DFT results

When SiO2 (I-42d) is measured, a = 5.07, c = 7.17 Å (β-cristobalite). We ran DFT (PBE) on beta-cristobalite SiO₂ [I4̄2d, tetragonal] and found that its lattice constant a is 5.031 Å and its unit-cell edge length c is 7.376 Å.
Measurements on Cu (Fm-3m) find a volume of 11.81 Å³/atom (diffraction). When face-centered cubic Cu is calculated with DFT (PBEsol), the atomic volume is 11.3 Å^3/atom.
We ran DFT-LDA on Sb replacing Pb (Sb_Pb) in PbSnTe₂ [R3̄m, rhombohedral] (with 25% antimony) and found that its theoretical ε(lowest unoccupied) − ε(highest occupied) is 0.000 eV.
When the (110) surface of BaThTe4 [C2/m] (17.1 Å film) is calculated with DFT (PBEsol), the D(E) averaged from about 0.2 eV below to about 0.2 eV above E_F is 0.292 states/eV per atom.